Crystal; Space group; Case; measured; Method; Remark; Formation energy [eV/atom]
Pd8Zn2Pb; C2/m; -; -; PET-OMat-S (machine-learned potential); -; -0.33
PbSb3; R-3m; -; -; HSE06; doubtful: it includes the strain energy of another functional's geometry; 0.01
Cd5Hg2Te7; R3m; -; -; SevenNet-l3i5 (machine-learned potential); -; -0.39
CZn4; Pm-3m; -; -; RPA@r²SCAN; doubtful: it includes the strain energy of another functional's geometry; 0.57
CNa2O3; P21/m; -; CNa2O3 (C2/m): formation enthalpy = -1130.7 kJ/mol (298.15 K); PBEsol; -; -1.76
C2CrN2Ti3; P3m1; -; -; RPA@r²SCAN; -; -0.73
CoO6Sb2; P-31m; -; -; N12; -; -1.22
Al5Mn2TaTi; Cm; -; -; PBEsol; -; -0.21
NbPt2; Immm; -; -; SevenNet-0 (machine-learned potential); -; -0.69
Ti3Fe2Ag; P4/mmm; -; -; OFR2; -; -0.24
MoGaF6; Fm-3m; -; -; PBEsol; -; -2.37
CuGa2V; P4/mmm; -; -; LDA; doubtful: it includes the strain energy of another functional's geometry; -0.22
Al9NiRu2Ta4; P4mm; -; -; revTPSS; doubtful: it includes the strain energy of another functional's geometry; -0.23
Hg4MgTe8Zn3; P3m1; -; -; PET-MAD-S 1.6 (machine-learned potential); -; -0.44
RbSO4F; P-1; -; -; PBEsol; -; -1.41
As3PRh4V4; Pm; -; -; r2SCAN; -; -0.64
Co2Ni9Pd; P4/mmm; -; -; PBEsol; -; 0.01
stannite-type Cu2GeSe4Zn; -; -; -; r2SCAN; -; -0.44
Se3Sn2Te2Zn3; R-3m; -; -; HSE06; doubtful: it includes the strain energy of another functional's geometry; -0.37
IrO3Y4; Cmmm; -; -; optB88-vdW; doubtful: it includes the strain energy of another functional's geometry; -2.42
Au2La3Sn4; C2/m; -; -; r2SCAN; -; -0.86
MgZnMo2N4; P-3m1; -; -; MACE-MPA-0 (machine-learned potential); -; -0.45
K2O; Pnma; -; K2O (Fm-3m): formation enthalpy = -363.3 kJ/mol, or -1.255 eV/atom (298 K, Kubaschewski thermochemical tables); MACE-MPA-0 (machine-learned potential); -; -1.07
Hg2Pb3S8Sn3; Cm; -; -; MS1; doubtful: it includes the strain energy of another functional's geometry; -0.27
In4O3; I4/mmm; -; -; revTPSS; doubtful: it includes the strain energy of another functional's geometry; -0.73
Co2La6Pt; P-31m; -; -; SOGGA; -; -0.21
Ga2RhV5; P-4m2; -; -; MACE-MPA-0 (machine-learned potential); -; -0.29
Sc2Sb2Se3Te3; Pm; -; -; HSE06; doubtful: it includes the strain energy of another functional's geometry; -0.46
Pb6SSe6TeZn2; I4mm; -; -; r2SCAN; -; -0.52
BeGeTe4Tl2; I-42m; I-42m ordering, 33% unlike pairs; -; PET-MAD-S 1.6 (machine-learned potential); -; -0.28
InSb3S3Te3; Pm; -; -; r2SCAN; doubtful: it includes the strain energy of another functional's geometry; -0.25
sinoite (N2OSi2); -; -; formation enthalpy = -887.5 kJ/mol, or -1.84 eV/atom (sinoite, 298.15 K); MS0; -; -1.73